Within an optimally tuned hybrid with spin-orbit coupling, CsInSBr₂ in Cmce, no. 64 is found to have a theoretical band gap of 4.7 eV.
Experiment gives LiZnN (F-43m) a band gap of 1.91 eV (at an unstated temperature). lithium zinc nitride in P6₃mc, no. 186 was studied in HSE, where its theoretical band gap equals 1.3 eV.